First-principles data

Crystal, Symmetry, System, Theory, Remark, Result, experiment
SnGeSe₂, "Pmc2₁, orthorhombic", -, HSE06@PBE, -, theoretical electronic band gap 0.99 eV, -
ScGe₂InTe₅, "P3m1, trigonal", -, rVV10, -, volume 30.3 Å^3/atom, -
TiY₃O₆, "P6̄2m, hexagonal", "+2% biaxial strain in (0001), no Poisson relaxation", r2SCAN, -, ⟨dNN⟩ 2.081 Å; smallest first-neighbour distance of titanium 1.905 Å; longest Ti–X distance (X = first-shell neighbor) 2.118 Å, -
SnSi3, P-4m2, -, revPBE, -, volume 24.3 Å^3/atom, -
trigonal Se, "P3₁21, trigonal", -, PBE+D3(BJ), doubtful: it relaxed to a cell whose proportions differ from the given one's by over 8%, electron effective mass 0.10 m₀, -
ScInN₂, "P3m1, trigonal", -, GW (G0W0@PBE), -, theoretical electronic band gap 1.86 eV, -
Fe₃Cr₃C, "Fd3̄m, cubic", -, PBE, -, highest spin magnetic moment among all atomic sites 0.930 μ_B, -
GeInSbTe₄, "I4̄m2, tetragonal", fixed GeBiSbTe₄ cell, PBE, -, theoretical electronic band gap 0.00 eV, -
Al₃InO₆, "R3, rhombohedral", -, SevenNet-0 (machine-learned potential), -, Voigt–Reuss–Hill shear modulus 96.47 GPa; Young's modulus E in the Hill approximation 248.3 GPa; C11 362.8 GPa; C12 152.4 GPa; C13 104.9 GPa; C33 313.3 GPa, -
Cr₂NaKF₈, "Immm, orthorhombic", -, PET-OMat-S (machine-learned potential), -, volume 15.3 Å^3/atom, -
TcCo₂O₄, "Imma, orthorhombic", -, PBE+U, -, "theoretical k-mesh bandgap (can be wider than the actual bandgap, values under 0.1 eV given as 0) 0.00 eV", -
α-BiF₃, -, -, LDA, -, volume 11.0 Å^3/atom, "volume = 12.10 Å³/atom (295 K, diffraction)"
Al₂Co, "P3̄m1, trigonal", -, PBE, -, density of states within about 0.2 eV of the Fermi energy 0.566 states/eV per atom; ⟨vF⟩ 4.841 10⁵ m/s; near-EF spin polarization -12.13 %; highest spin magnetic moment among all atomic sites 0.686 μ_B, -
Eu2Zn5Si3, P4mm, -, PBE+U, -, volume 19.0 Å^3/atom, -
InAgRb₂Cl₆ double perovskite, "Fm3̄m, cubic", -, revPBE+D3, -, theoretical electronic band gap 1.07 eV, -
pyrochlore Mn₂In₂O₇, -, (001)-layered antiferromagnetic order, PBEsol, -, net magnetization 0.00 μB/atom, -